HSE06 run on tetragonal Ag₃Au [I4/mmm], -1% biaxial strain in the (001) plane (remark: without LO-TO splitting) finished: highest phonon wavenumber at q = 0 (without LO–TO splitting) = 153 cm^-1
HSE03 run on Mg3RhAg2 [P4/mmm] finished: DOS within ~0.2 eV of E_F = 0.241 states/eV per atom
HSE06 run on zinc-blende Si₀.₅Ge₀.₅, +1.5% biaxial strain in the (111) plane, other dimensions held finished: calculated smallest direct gap = 2.167 eV
HSE06 run on orthorhombic MgS [Pmmn] finished: calculated smallest direct gap = 4.486 eV
HSE06 run on tetragonal NNbO₂Pb [I4cm] finished: highest zone-center phonon frequency of the computed cell = 932.4 cm^-1
EAM (force field) run on rhombohedral Al₃NiW₂ [R-3m], -4.5% uniaxial strain along [0001] (remark: doubtful: it relaxed to a cell whose proportions differ from the given one's by over 8%) finished: minimum optical phonon frequency ω_min at the Γ point (imaginary modes negative) = 52.82 cm^-1
vdW-DF-cx run on PtGaSi [F-43m] finished: DOS within ~0.2 eV of E_F = 0.335 states/eV per atom, ⟨v_F⟩ = 9.293 10⁵ m/s
AK13 run on trigonal ordered Sc₀.₅In₀.₅N [P-3m1] finished: harmonic average of the effective mass of holes over crystal directions = 0.486 m0
HSE06 run on orthorhombic MgNZr₃ [Pmmm] finished: ΔH_f = -0.77 eV per atom
HSE06 run on Ba3SrAg4Se6 [Cm], -0.5% biaxial strain in the (100) plane (remark: without LO-TO splitting) finished: highest phonon wavenumber at q = 0 (without LO–TO splitting) = 173 cm^-1
r²SCANh run on monoclinic ordered Sn₀.₂₅Si₀.₇₅ [Cm], +3% biaxial strain in the (001) plane finished: calculated electronic band gap = 0.78 eV
PBEsol run on trigonal Hg₄SSe₂Te [P3m1] finished: minimum optical phonon frequency ω_min at the Γ point (imaginary modes negative) = 16.36 cm^-1, directionally averaged lattice thermal conductivity κ_L at room temperature = 0.515 W/(m K), κ_L (⊥ c, 300 K) = 0.523 W/(m K), isotopically pure lattice thermal conductivity κ_pure at room temperature, averaged over x, y and z = 0.515 W/(m K)
r2SCAN run on Tl2HgSiSe4 [I-42m], +2.4% shear strain between [110] and [001] finished: strain-induced change in total energy = 0.407 meV atom⁻¹, τ_shear = 0.203 GPa
PBEsol+D3(BJ) run on kesterite-type Cu₂S₄SnZn, -1.5% uniaxial strain along [001] finished: strain-induced change in total energy = 0.705 meV atom⁻¹, σ (uniaxial, tension positive) = -0.733 GPa
HSE06 run on hexagonal GaNiW [P-62m] (remark: doubtful: it includes the strain energy of another functional's geometry) finished: ΔH_f = 0.16 eV per atom
r2SCAN run on hexagonal LiO [P6₃/mmc], -1% uniaxial strain along [11-20] finished: directionally averaged lattice thermal conductivity κ_L at room temperature = 7.529 W/(m K), κ_L (⊥ c, 300 K) = 8.176 W/(m K), isotopically pure lattice thermal conductivity κ_pure at room temperature, averaged over x, y and z = 7.613 W/(m K)
GFN1-xTB (tight binding) run on orthorhombic As₄Ga₆PSb [Pmm2] finished: Debye temperature from elastic constants = 274.1 K
r2SCAN run on BSi2As [I-42d], at 4.5 GPa finished: minimum optical phonon frequency ω_min at the Γ point (imaginary modes negative) = 156.2 cm^-1
OFR2 run on SrSi2 [P63/mmc] finished: ΔH_f = -0.38 eV per atom [experiment: SrSi2 (I41/amd): formation enthalpy = -120.9 kJ/mol, or -0.4177 eV/atom (298 K, Knudsen effusion mass spectrometry and weight loss)]
HISS run on CrB-type YSi [Cmcm] finished: atomic volume = 21.4 Å³ per atom
PBEsol run on Nb4Ni [Fmmm], at 12 GPa finished: atomic volume = 15.2 Å³ per atom
r²SCAN+rVV10 run on Ta4NiPd5 [Cmmm] finished: ΔH_f = -0.28 eV per atom
LAK run on trigonal BGaNP [P3m1], -3.6% biaxial strain in the (0001) plane, other dimensions held finished: harmonic average of the effective mass of holes over crystal directions = 0.406 m0, strain-induced change in total energy = 46.20 meV atom⁻¹, mean in-plane stress σ_∥ (positive = tensile) = -18.30 GPa
LDA run on trigonal HfSn₂Te₆ [P-3m1] finished: DOS within ~0.2 eV of E_F = 0.383 states/eV per atom
r2SCAN run on orthorhombic Au₆HgPt₃Zn₂ [Cmm2] finished: DOS within ~0.4 eV of E_F = 0.291 states/eV per atom, highest zone-center phonon frequency of the computed cell = 178.1 cm^-1, mixing enthalpy with respect to P4mm PtAu₂Zn and P4mm PtAu₂Hg = 19.51 meV atom⁻¹
PET-OMat-S (machine-learned potential) run on rhombohedral Hg₂Mg₂Se₅Zn [R3m] finished: atomic volume = 27.8 Å³ per atom
PBEsol run on cubic Ir₇Rh [Fm-3m] finished: minimum optical phonon frequency ω_min at the Γ point (imaginary modes negative) = 112.9 cm^-1, electron-phonon coupling constant λ = 0.400, 300 K electron mean free path = 8.276 nm
HSE06+BSE run on zinc-blende GaN [F-43m] finished: n_BSE(589 nm) = 2.548 [experiment: refractive index = 2.3 (zincblende, at 1550 nm)]
r2SCAN run on monoclinic Au₅Mo [C2/m] finished: atomic volume = 17.3 Å³ per atom
PBEsol+D3 run on beta-Ga2Se3 [Cc], +3% biaxial strain in the (010) plane finished: atomic volume = 25.1 Å³ per atom [experiment: unstrained Ga2Se3 (Cc): volume = 24.56 Å³/atom (diffraction)]
MACE-MPA-0 (machine-learned potential) run on orthorhombic Ag₂Ba₃CaIr₂N₂ [Fmmm] finished: bulk modulus = 45 GPa
PBEsol run on orthorhombic Ag₃Al₂Au₃GaY₃ [Imm2], +3.6% uniaxial strain along [001] finished: minimum optical phonon frequency ω_min at the Γ point (imaginary modes negative) = 10.19 cm^-1